r2SCAN gives Li2TaNbO6 (R3) (pressure: 4 GPa) an a-axis length of 5.080 Å, a lattice parameter c of 13.73 Å, a density ρ of 6.228 g/cm3 and a mean nearest-neighbor separation of 1.913 Å.

PET-OMAD-S (machine-learned potential) gives Sr2TaHfO6 (P4/mmm) (pressure: 5 GPa) an atomic volume of 13.0 Å^3/atom.

HSE06@PBE predicts that TaNb2AsO10 (Pm) (pressure: 8 GPa) has a calculated Eg (direct) of 2.545 eV.

LDA predicts that Mg2CdZn3O6 (Cm) has a calculated band-gap energy of 1.11 eV.

PBE predicts that Ruddlesden-Popper Sr2SnO4 (I4/mmm) (ε_biax = +0.75% in the (001) plane) has a calculated band-gap energy of 2.48 eV. As measured, unstrained Sr2SnO4 (Cmce) has an optical gap of 4.6 eV (roughly, at an unstated temperature, by optical absorption).

r2SCAN gives KZnLuH6 (P3m1) (remark: doubtful: it relaxed to a cell whose proportions differ from the given one's by over 8%) an enthalpy of formation of -0.19 eV per atom.

PBE predicts that HfTiO4 (C2/m) (+1.6% biaxial strain in the (001) plane) has a calculated Eg (direct) of 3.010 eV.

SCAN gives Zr4Pt3NiGe4 (R3m) an electron effective mass of 1.32 m₀.

PBEsol gives wurtzite CdTe (P6_3mc) (remark: without LO-TO splitting) a highest phonon wavenumber at q = 0 (without LO–TO splitting) of 145 cm^-1. In experiments on CdTe (F-43m), the highest zone-centre phonon is 141 cm⁻¹ (Raman scattering).

TPSS gives antifluorite Mg2Ge (remark: without LO-TO splitting) a highest phonon wavenumber at q = 0 (without LO–TO splitting) of 254 cm^-1.

PET-MAD-S 1.6 (machine-learned potential) predicts that BaSrTi2O6 (Fm-3m) (ε_biax = +3% in the (111) plane) has an atomic volume of 12.9 Å^3/atom.

PBE+D3(BJ) gives Bi3Te2O (P-3m1) a bulk modulus B0 of 52 GPa.

r2SCAN predicts that PbCdSeTe (R3m) (+3% strain along the [11-20] axis, no transverse cell relaxation) has a mean nearest-neighbor separation of 2.973 Å, a shortest bond length from Pb to its first coordination sphere of 3.104 Å and a largest Pb–ligand distance in the first coordination shell of 3.263 Å.

PBE0@PBE predicts that AuBr (P42/ncm) (+1.6% biaxial strain in the (001) plane) has a calculated band-gap energy of 3.24 eV.

GFN1-xTB (tight binding) predicts that BN (P-6m2) (ε_biax = -0.8% in the (0001) plane) has a strain energy of 4.068 meV per atom and an average in-plane normal stress (+ tensile, − compressive) of -8.976 GPa.

PBE gives CsRbPb2Cl6 (P4/mmm) an enthalpy of formation of -1.57 eV per atom.